DFT results

crystal, symmetry, case, method, calculated Eg [eV], experiment
monoclinic Co₂TeO₃Cl₂, "P2₁/m, #11", "sheet, 1 layer", DFT (r2SCAN), 0.91, -
monoclinic Ti₂SnPtSe₈, "C2/m, #12", -, rev-vdW-DF2, 0.00, -
orthorhombic Ti₄AlC₂O, "Amm2, #38", -, hybrid DFT (HSE06), 0.00, -
trigonal In₂AlN₃, "P3̄m1, #164", "(101̄0)-oriented surface, 8.2 Å film", HISS, 0.00, -
FeB-type HfSi, "Pnma, #62", -, LAK, 0.00, -
tetragonal LiBaBi, "P4/nmm, #129", "(100)-oriented surface, 7.5 Å film", hybrid DFT (HSE06), 1.16, -
TaMo, P4mm, "(110) surface, 6.8 Å film", hybrid DFT (HSE06), 0.00, -
β-PtO₂, -, "(110)-oriented surface, 15.9 Å film", BLYP, 0.00, "PtO2 (P-3m1): band gap = 1.3 eV (film, optical)"
trigonal Mo₃RuCo₂Si₃, "P3m1, #156", -, HSEsol, 0.00, -
hexagonal YZrB₄, "P6/mmm, #191", -, hybrid DFT (HSE06), 0.00, -
Pd2Au2Ag3, C2/m, "(100) surface, 8.8 Å film", HISS, 0.00, -
tetragonal ordered Ba₀.₅Sr₀.₅AuP, "I4̄m2, #119", -, DFT (r2SCAN), 0.00, -
MgSc2Se4, P-42m, -, RS-DDH, 3.45, "MgSc2Se4 (Fd-3m): band gap = 2.3 eV (powder, optical absorption)"
trigonal Y₃Ag₂Al, "P3̄m1, #164", "(101̄0)-oriented surface, 4.4 Å film", hybrid DFT (HSE06), 0.00, -
Nb2C, -, "(010) film, about 8 Å thick", DFT-PBEsol, 0.00, -
Sr2Rh, Fm-3m, "(111) surface, 8.3 Å film", DFT-PBEsol, 0.00, -